Computed values

compound; space group; functional; remark; net magnetic moment μ [μ_B/atom]; experimental value
ZrMnP; Pnma, #62; r2SCAN; the magnetic order is undecided; 0.70; saturation moment per atom 0.6 μB (orthorhombic TiNiSi-type, 2 K, magnetometry)
CeMn4Al8; I4/mmm, #139; r2SCAN; -; 0.00; -
TaZnAl; P4_122, #91; r2SCAN; -; 0.00; -
Eu2Pd6P3; P-62m, #189; r²SCAN+rVV10; the magnetic order is undecided; 1.23; -
InPS4; I-4; r²SCAN0; -; 0.00; -
Cs3MnS4; I-43m, #217; PBE; -; 0.00; -
BaSrHf2Te6; P2_1/m, #11; r²SCAN+rVV10; -; 0.00; -
EuHfS3; Pnma, #62; r2SCAN; -; 0.00; -